V2MnS4Se2 (space group P3m1) / rMS-RPBEl / net magnetic moment 0.45 μB per atom
CaFeSi2 (space group Cmcm), pressurized to 10 GPa / DFT (PBEsol) / net magnetic moment 0.00 μB per atom
MoCo6Ti5 (space group Cmmm) / r2SCAN meta-GGA / net magnetic moment 0.62 μB per atom
Co4Pt5Cd (space group P4/mmm) / DFT (PBEsol) / net magnetic moment 0.90 μB per atom
Ti2Co3Cu2 (space group R3m) / N12 / net magnetic moment 0.37 μB per atom
USAs (space group P4/nmm) / DFT (PBEsol) / net magnetic moment 0.75 μB per atom [observed: saturation moment per atom 0.39 μB (4.2 K, spontaneous moment from easy-axis magnetisation)]
Li3VSe4 (space group Imm2) / DFT (PBEsol) / net magnetic moment 0.06 μB per atom
Ti2IrCo (space group R-3m) / PBEsol+SOC / net magnetic moment 0.00 μB per atom